{"compound": "VSn2S6", "space_group": "No. 164", "system": "+3% strain along the [0001] axis, no transverse cell relaxation", "method": "LDA", "density of states within about 0.2 eV of the Fermi energy [states/eV per atom]": 0.299, "spin polarisation near the Fermi level [%]": 89.87, "largest local spin magnetic moment μ_spin [μB]": 1.060}
{"compound": "WMoS2Te2", "system": "freestanding sheet", "method": "PBEsol", "calculated lowest direct band-gap energy E_dir [eV]": 0.227}
{"compound": "boron nitride", "system": "freestanding sheet", "method": "HSE06@PBE", "calculated lowest direct band-gap energy E_dir [eV]": 6.135}
{"compound": "berlinite aluminium phosphate", "space_group": "No. 152", "system": "applied [1-100]–[11-20] shear of +2.4%", "method": "PBE", "effective mass of electrons [mₑ]": 0.52}
{"compound": "ZrTa3Si8", "space_group": "No. 8", "method": "r2SCAN", "remark": "doubtful: it includes the strain energy of another functional's geometry", "ΔEf [eV atom⁻¹]": -0.34}
{"compound": "MgNiO2", "space_group": "No. 164", "method": "rigid-ion Morse (force field)", "bulk modulus K [GPa]": 180}
{"compound": "InGaAlP3", "space_group": "No. 44", "method": "PBE", "mh* (harmonic average over directions) [mₑ]": 0.227, "VRH shear modulus G [GPa]": 41.71, "Young's modulus (Voigt–Reuss–Hill average) [GPa]": 104.9, "ν (Hill average)": 0.258, "empirically estimated Vickers hardness [GPa]": 6.299}
{"compound": "In2GaP3", "space_group": "Cc", "method": "PBE", "crystallographic density Dx [g/cc]": 4.444, "average nearest-neighbor distance [Å]": 2.447, "lattice parameter along the a axis [Å]": 12.29, "unit cell dimension b [Å]": 7.096, "c [Å]": 7.858, "interaxial angle β in the conventional cell [deg]": 121.2}
{"compound": "orthorhombic thallium(I) chloride", "method": "PBE", "crystallographic density Dx [g/cc]": 5.999, "average nearest-neighbor distance [Å]": 3.010, "lattice parameter along the a axis [Å]": 4.394, "unit cell dimension b [Å]": 12.78, "c [Å]": 4.727, "smallest separation between any thallium atom and another atom [Å]": 3.010, "lab value": "TlCl (Pm-3m): density = 7004 kg/m³ (303 K)"}
{"compound": "Ga8TeSe7", "space_group": "No. 156", "method": "r2SCAN+rVV10", "remark": "doubtful: it includes the strain energy of another functional's geometry", "ΔEf [eV atom⁻¹]": -0.62}
{"compound": "C16 Zr2Fe", "system": "uniaxially strained by +1% along [100]", "method": "PBEsol", "remark": "without LO-TO splitting", "highest optical phonon frequency at Γ [cm-1]": 254}
{"compound": "aluminum diboride", "space_group": "No. 191", "method": "PET-OMAD-S (machine-learned potential)", "lowest ω_opt(Γ) (< 0 if imaginary) [cm-1]": 291.2}
{"compound": "BiSb3Te6", "space_group": "No. 160", "system": "biaxial ε∥ = -0.75%, (0001) plane", "method": "PBE+D3(BJ)", "c [Å]": 60.44, "crystallographic density Dx [g/cc]": 7.000, "average nearest-neighbor distance [Å]": 3.042, "minimum distance from Bi to its nearest neighbors [Å]": 3.053, "distance from bismuth to the furthest atom in its first coordination sphere [Å]": 3.225, "lattice strain Δd/d0 of the (0001) planes [%]": 0.842}
{"compound": "YAH (yttrium orthoaluminate)", "method": "PBE0", "calculated band gap Eg [eV]": 6.10}
{"compound": "CdMnTe2", "space_group": "No. 8", "system": "applied [100]–[010] shear of +2.25%", "method": "vdW-DF2", "largest local spin magnetic moment μ_spin [μB]": 4.428, "ΔE vs. the undeformed cell [meV atom⁻¹]": 0.683, "shear stress σs [GPa]": 0.256}
{"compound": "Ga5AlP3As3", "space_group": "No. 25", "system": "uniaxially strained by +2% along [001]", "method": "revPBE", "calculated band gap Eg [eV]": 1.31}
{"compound": "Zr4Co7Ge6", "space_group": "Im-3m", "system": "+3.6% biaxial strain in the (111) plane, other dimensions held", "method": "SevenNet-0 (machine-learned potential)", "ΔE vs. the undeformed cell [meV atom⁻¹]": 34.94, "mean in-plane stress σ∥ (positive = tensile) [GPa]": 9.870}
{"compound": "Pt2NiCuAl4", "space_group": "No. 38", "system": "applied [001]–[010] shear of +3%", "method": "PBE", "density of states within about 0.2 eV of the Fermi energy [states/eV per atom]": 0.288, "ΔE vs. the undeformed cell [meV atom⁻¹]": 3.474, "shear stress σs [GPa]": 2.648}
{"compound": "CoAgCu2", "space_group": "P4/mmm", "system": "at 5 GPa", "method": "LDA", "volume [Å³/atom]": 11.7}
{"compound": "La2WS6", "space_group": "No. 148", "system": "at 3 GPa", "method": "optB88-vdW", "volume [Å³/atom]": 21.4}
{"compound": "Pb2FeNbO6", "space_group": "No. 123", "method": "PBEsol", "density of states within about 0.2 eV of the Fermi energy [states/eV per atom]": 0.313, "spin polarisation near the Fermi level [%]": -47.22, "largest local spin magnetic moment μ_spin [μB]": 3.004, "lab value": "PbFe0.5Nb0.5O3 (alloy, rhombohedral perovskite, R3): ordered moment = 2.55 μB (polycrystal, for Fe, 4.2 K, neutron diffraction)"}
{"compound": "Ga5P4As", "space_group": "No. 119", "method": "SevenNet-0 (machine-learned potential)", "C44 [GPa]": 33.62, "ν (Hill average)": 0.320, "empirically estimated Vickers hardness [GPa]": 4.328, "longitudinal sound velocity vl (polycrystalline) [km/s]": 5.043, "isotropic aggregate VS [km/s]": 2.594, "ΘD (elastic) [K]": 311.8}
{"compound": "Y2HfGeO7", "space_group": "No. 8", "method": "PBEsol", "effective mass of electrons [mₑ]": 0.47}
{"compound": "ZrMoN2", "space_group": "No. 187", "method": "PET-OMat-S (machine-learned potential)", "C44 [GPa]": 83.93, "ν (Hill average)": 0.339, "longitudinal sound velocity vl (polycrystalline) [km/s]": 7.011, "isotropic aggregate VS [km/s]": 3.457, "ΘD (elastic) [K]": 493.1}
{"compound": "TiMo4Cr3N8", "space_group": "P3m1", "system": "at 6 GPa", "method": "LDA", "calculated band gap Eg [eV]": 0.00}
{"compound": "Ti4Si3Ge", "space_group": "Fmmm", "system": "+2.4% uniaxial strain along [001]", "method": "PBEsol", "density of states within about 0.2 eV of the Fermi energy [states/eV per atom]": 0.613, "ΔE vs. the undeformed cell [meV atom⁻¹]": 2.493, "uniaxial stress (tension positive) [GPa]": 2.239}
{"compound": "Janus SnSSe", "method": "PBE+D3(BJ)", "mh* (harmonic average over directions) [mₑ]": 0.693, "VRH shear modulus G [GPa]": 21.66, "Young's modulus (Voigt–Reuss–Hill average) [GPa]": 54.01, "C11 [GPa]": 114.5, "C12 [GPa]": 30.94}
{"compound": "AlSb", "space_group": "F-43m", "system": "+1% biaxial strain in the (111) plane", "method": "r2SCAN+SOC", "volume [Å³/atom]": 30.0, "lab value": "unstrained AlSb (F-43m): volume = 28.86 Å³/atom (diffraction)"}
{"compound": "hcp rhodium metal", "method": "r2SCAN", "density of states within about 0.2 eV of the Fermi energy [states/eV per atom]": 1.639, "Fermi-surface average of vF [10⁵ m/s]": 3.888}
{"compound": "HgZnS2", "space_group": "No. 160", "method": "Stillinger-Weber (force field)", "bulk modulus K [GPa]": 87}
{"compound": "YRh3C", "space_group": "Pm-3m", "system": "-1.5% uniaxial strain along [111]", "method": "PET-OMAD-S (machine-learned potential)", "remark": "without LO-TO splitting", "highest optical phonon frequency at Γ [cm-1]": 379}
{"compound": "rock-salt LiCl", "space_group": "Fm-3m", "method": "r2SCAN+D3(BJ)", "ΔEf [eV atom⁻¹]": -2.15, "lab value": "formation enthalpy = -408 kJ/mol (298 K)"}